Calculated properties

At the PBEsol+SOC level, α-oxygen (P = 1.5 GPa) shows a largest local magnetic moment (spin contribution) of 0.807 μB and a maximum absolute local orbital moment of 0.001 μB.
At the DFT-LDA level, chromium(II) sulfide (space group P63/mmc) (under biaxial strain of +2.4% in the (0001) plane) shows an E_strained − E_unstrained of 3.611 meV/atom and a half-trace of the in-plane stress tensor (compression negative) of 2.123 GPa.
According to PET-MAD-S 1.6 (machine-learned potential), NaAuC2 (space group P4/mmm) has an average volume per atom of 18 A^3/atom.
At the DFT (PBEsol) level, a sheet of MoSeTe (remark: doubtful) shows an electron effective mass of 0.59 m0.
At the DFT (PBEsol) level, Zr3TiAs4 (space group P3m1) shows an average volume per atom of 19 A^3/atom.
At the N12-SX level, K2Al2S3Te (space group C2) shows an electron effective mass of 0.31 m0.
According to DFT-LDA, rhenium hexafluoride (space group R-3) (P = 1 GPa) has an electronic density of states near the Fermi level (within about 0.2 eV) of 0.964 states/eV per atom, a spin polarization P close to the Fermi level of 95.73 % and a largest local magnetic moment (spin contribution) of 0.684 μB.
At the rev-vdW-DF2 level, W3MoS8 (space group Imm2) (under biaxial strain of -3% in the (010) plane) (remark: doubtful) shows an electron effective mass of 0.47 m0.
According to HSE06 hybrid DFT, Cs2YScS4 (space group P-3m1) has a computed lowest direct band-gap energy E_dir of 3.628 eV, a shear modulus (VRH average) of 27.75 GPa, a VRH Young's modulus of 69.39 GPa, an elastic stiffness constant C11 of 84.39 GPa, an elastic stiffness constant C12 of 28.43 GPa and an elastic stiffness constant C13 of 24.11 GPa.
At the Stillinger-Weber (force field) level, CdHg3S4 (space group Amm2) shows an E − E(I-42m ordering) of 0.023 meV/atom.
At the r2SCAN meta-GGA level, FeAuPdMn (space group I-4m2) shows a computed Eg of 0.0 eV.
At the r2SCAN+D3(BJ) level, TiPt3S3Te4Se (space group Cm) (under biaxial strain of +1.6% in the (100) plane) shows a unit-cell edge length a of 23.10 Å, a unit cell dimension b of 3.804 Å, a cell parameter along the c axis of 6.421 Å, a theoretical density of 7.899 g/cm³, a ⟨dNN⟩ of 2.507 Å and a d_min(S–first shell) of 2.368 Å.
At the HSE06 hybrid DFT level, RbTlCu2H4 (space group F-43m) (on the lattice of RbKCu2H4) shows a ⟨dNN⟩ of 2.063 Å and a Tl-site bond length averaged over the 20 nearest neighbours of 3.272 Å.
At the EV93 level, rock-salt mercury sulfide (space group Fm-3m) shows a computed Eg of 0.0 eV. As measured, HgS (P3121) has a band gap of 2.1 eV (red form).
According to DFT (PBEsol), alpha-ferric oxide (+3.38% [11-20]/[0001] shear strain) has a computed Eg of 0.0 eV. Measurements on unstrained Fe2O3 (hematite, R-3c) find a band gap of 2.2 eV.
According to r2SCAN meta-GGA, Cd2HgS2Te (space group Cm) has an electron effective mass of 0.07 m0.
According to DFT (PBEsol), AlCo3 (space group R-3m) has an E_f of -0.2 eV atom⁻¹.
At the r2SCAN meta-GGA level, SbGaO2Se (space group P4mm) (under biaxial strain of +0.75% in the (001) plane) shows a median optical excitation energy of 4.758 eV.
At the AM05 level, sodium aurate (space group Cmcm) (+3% strain along the [010] axis, no transverse cell relaxation) shows a computed Eg of 0.9 eV.
According to r2SCAN meta-GGA, Mn2Ga5 (space group P4/mbm) (under biaxial strain of +1.2% in the (110) plane) has an electronic density of states near the Fermi level (within about 0.4 eV) of 0.397 states/eV per atom, a spin polarization P close to the Fermi level of 4.07 % and a largest local magnetic moment (spin contribution) of 3.055 μB. Experiment gives unstrained Mn2Ga5 (P4/mbm) an ordered moment of 1.777 μB (for Mn, neutron diffraction).
According to r2SCAN meta-GGA, Ti2MnPd2CoAl2 (space group P-4m2) has a computed Eg of 0.0 eV.
At the PET-MAD-S 1.6+D3(BJ) (machine-learned potential) level, C7H9N (space group C2/c) (P = 3 GPa) shows an average volume per atom of 7 A^3/atom. When C7H9N (C2/c) at ambient pressure is measured, the volume is 9.41 Å³/atom (150 K, diffraction).
At the HSEsol level, Ru5Pt2Si2Ge2 (space group P3m1) shows an electronic density of states near the Fermi level (within about 0.4 eV) of 0.448 states/eV per atom.
According to DFT (PBEsol), Y3Zn2Ga (space group P-3m1) (under biaxial strain of +2.4% in the (0001) plane) has an electronic density of states near the Fermi level (within about 0.2 eV) of 0.918 states/eV per atom, an E_strained − E_unstrained of 12.13 meV/atom and a half-trace of the in-plane stress tensor (compression negative) of 3.523 GPa.
At the r2SCAN meta-GGA level, CaGe4O9 (space group C2) (+1% biaxial strain in (010), no Poisson relaxation) (remark: doubtful) shows a hole effective mass (harmonic mean over directions) of 5.566 m0.
According to r2SCAN meta-GGA, Y5TiZn6 (space group Immm) has a K0 of 71 GPa.
At the PET-OMat-S (machine-learned potential) level, Pu2C3-type yttrium sesquicarbide (ε_[110] = -3%, uniaxial) shows an average volume per atom of 14 A^3/atom.
At the PET-OMat-S (machine-learned potential) level, Ge13C (space group I-4m2) (remark: without LO-TO splitting) shows a top zone-centre optical mode of 451 cm⁻¹.
According to DFT (PBEsol), NaHg2GaS4 (space group I-42m) (fixed AgHg2GaS4 cell) has a ⟨dNN⟩ of 2.381 Å and a Na-site bond length averaged over the 4 nearest neighbours of 2.605 Å.
At the GW (G₀W₀@PBEsol) level, WC-type vanadium carbide shows an electronic density of states near the Fermi level (within about 0.2 eV) of 0.807 states/eV per atom and a spin polarization P close to the Fermi level of -1.85 %.
According to rMS-RPBEl, Fe3CoMnNi (space group P4mm) has a magnetic moment per atom of 1.9 Bohr magnetons per atom.
At the DFT (PBEsol) level, HfV6Mn2 (space group C2/m) shows an average volume per atom of 13 A^3/atom.